Calculated properties

With r2SCAN, we obtain for orthorhombic Sc$_{5}$Re$_{2}$C$_{7}$ (space group Cmmm, #65) an average volume per atom of 12 Å³ per atom. Calculations on rhombohedral Ca$_{2}$Ir$_{3}$O$_{8}$ (space group R$\bar{3}$m, #166) with r2SCAN yield an average volume per atom of 13 Å³ per atom. With r2SCAN, we obtain for monoclinic SiSeS (space group P2$_{1}$/c, #14) an average volume per atom of 27 Å³ per atom. With r2SCAN, we obtain for hexagonal CoAl$_{6}$Pb$_{2}$ (space group P$\bar{6}$2m, #189) an average volume per atom of 19 Å³ per atom. Calculations on Rb2LiYF6 (space group Fm-3m) with r2SCAN yield an average volume per atom of 16 Å³ per atom. Calculations on Rb2Fe2TiMo6O24 (space group P-1) with r2SCAN+U yield an average volume per atom of 16 Å³ per atom. With r2SCAN+rVV10, we obtain for kalsilite KAlSiO$_{4}$ (space group P31c, #159) an average volume per atom of 14 Å³ per atom. Experiment gives it a volume of 14.32 Å³/atom (diffraction). With HSE06, we obtain for orthorhombic Li$_{3}$Ca$_{2}$SbO$_{6}$ (space group Fddd, #70) an average volume per atom of 12 Å³ per atom.